PET-OMat-S (machine-learned potential) predicts that t-O₂Zr has a cell volume per atom of 11.6 Å^3/atom. In experiments on it, the volume is 11.13 Å³/atom (diffraction).
GGA-PBEsol gives a nanosheet of Hf₃S₅Se an ionization potential of 6.01 eV.
PET-OMAD-S (machine-learned potential) predicts that ordered RuCl₀.₅Br₂.₅ [Amm2] (remark: doubtful: it includes the strain energy of another functional's geometry) has a ΔEf of -0.46 eV per atom.
WC gives Si₂TaZr [R3̄m] (biaxially strained by +2% in the (0001) plane) a DOS at EF of 0.554 states/eV per atom and an average in-plane normal stress (+ tensile, − compressive) of 2.178 GPa.